DFT results

Within LDA, orthorhombic Sr2Cr2O5 (space group Pmmm) (FM state) (remark: doubtful) is found to have a net moment of 0.50 μB/atom.
rhombohedral CaCu4In2Sn (space group R-3m) was studied in PET-OMat-S (machine-learned potential), where its lowest optical phonon at the zone centre (negative if imaginary) equals 36.51 cm⁻¹.
tetragonal CuCo2Ni (space group I-4m2) was studied in PET-OMat-S (machine-learned potential), where its lowest optical phonon at the zone centre (negative if imaginary) equals 185.1 cm⁻¹.
Within MACE-MPA-0 (machine-learned potential), hexagonal dicobalt boride (Co2B) (space group P63/mmc) is found to have a lowest optical phonon at the zone centre (negative if imaginary) of 102.4 cm⁻¹.
Within PET-OMat-S (machine-learned potential), Mo4Ru5Al (space group P4/mmm) is found to have a volume of 14.6 Å³/atom.
rhombohedral Ba2CuO2F (space group R-3m) was studied in PBEsol (remark: doubtful), where its hole mass (harmonic mean over directions) equals 5.097 m_e.
Within rigid-ion Morse (force field), tetragonal ordered Ge0.5Si0.5O2 (space group I41md) ((001) biaxial strain, ε = -1.5%) is found to have an energy relative to the unstrained cell of 5.947 meV/atom and a mean in-plane stress, positive in tension of -7.353 GPa.
Within rev-vdW-DF2, orthorhombic PbSiC2 (space group Pmm2) (external pressure of 0.5 GPa) is found to have a volume of 15.5 Å³/atom.
Within r2SCAN+SOC, cubic Y2PdAg (space group Fm-3m) (keeping the Sc2PdAg lattice) is found to have a density of states within about 0.2 eV of the Fermi level of 0.640 states/eV per atom.
tetragonal HfZrPt2Pd4 (space group P4/mmm) ((110) biaxial strain, ε = -1.6%) was studied in vdW-DF3-opt2, where its computed band gap equals 0.00 eV.
Experiment gives unstrained Cu3AsS4 (Pmn21) a volume of 18.37 Å³/atom (diffraction). luzonite (Cu3AsS4) ((100) biaxial strain, ε = +1.2%) was studied in PET-OMAD-S (machine-learned potential), where its volume equals 17.9 Å³/atom.
Within SevenNet-0 (machine-learned potential), Mn6FeInO2 (space group Fm-3m) (-3.6% biaxial strain in the (001) plane) is found to have an energy relative to the unstrained cell of 32.09 meV/atom and a mean in-plane stress, positive in tension of -8.916 GPa.
SnPt4S7Se3 (space group P3m1) was studied in r2SCAN+rVV10, where its volume equals 20.3 Å³/atom.
monoclinic Li2MnZrSe4 (space group P2/m) (alternating spin-up and spin-down (001) planes) was studied in SOGGA (remark: doubtful: it includes the strain energy of another functional's geometry), where its energy relative to the ferromagnetic start equals -1.72 meV per Mn atom.
Within MACE-MPA-0 (machine-learned potential), TaCoCu2Al4 (space group P4/mmm) (remark: doubtful: it relaxed to a cell whose proportions differ from the given one's by over 8%) is found to have an energy of formation of -0.20 eV/atom.
Within LDA, B2 NiTi (space group Pm-3m) is found to have a density of states within about 0.2 eV of the Fermi level of 1.349 states/eV per atom and a mean Fermi velocity of 3.543 10⁵ m/s.
In the lab, FeSn2 (C16 (CuAl2 type), I4/mcm) shows an ordered moment of 1.64 μB (for Fe, 5 K). Within HSE06, orthorhombic iron distannide (FeSn2) (space group Fddd) (FM state) is found to have a density of states within about 0.4 eV of the Fermi level of 0.333 states/eV per atom, a spin polarisation near the Fermi level of -1.83 % and a largest spin moment on one atom of 2.969 μB.
tetragonal ordered Hf0.2Zr0.8Zn (space group P4/mmm) (uniaxial [100] strain of +0.8%) was studied in HSE06, where its computed band gap equals 0.00 eV.
cubic CdVF6 (space group Fm-3m) (alternating spin-up and spin-down (001) planes) was studied in LDA+U, where its net moment equals 0.00 μB/atom.
Within r²SCAN, rhombohedral Ag4CuCl5 (space group R3m) (+2.4% biaxial strain in (0001), no Poisson relaxation) is found to have a mean electron mass of 0.30 m_e.
Within Stillinger-Weber (force field), trigonal Hg3Zn5S6Se2 (space group P3m1) is found to have a lowest optical phonon at the zone centre (negative if imaginary) of 22.70 cm⁻¹.
Measurements on Y2Si2O7 (C2/m) at ambient pressure find a volume of 12.92 Å³/atom (280 K, diffraction). Within r²SCAN, β-YDS (external pressure of 3 GPa) is found to have a volume of 12.8 Å³/atom.
hexagonal ordered Ga0.5Al0.5Se (space group P-6m2) was studied in rMGGAC, where its onset of strong absorption (10 per μm) equals 3.306 eV, its reflectance at 589 nm equals 19.39 %, its refractive index at 589 nm equals 2.574, its extinction coefficient at 589 nm equals 0.000, its refractive index at 193 nm equals 2.408 and its extinction coefficient at 193 nm equals 2.286.
hexagonal Mn4CdGaC2 (space group P-6m2) was studied in MACE-MPA-0 (machine-learned potential) (remark: without LO-TO splitting), where its top optical phonon equals 519 cm-1.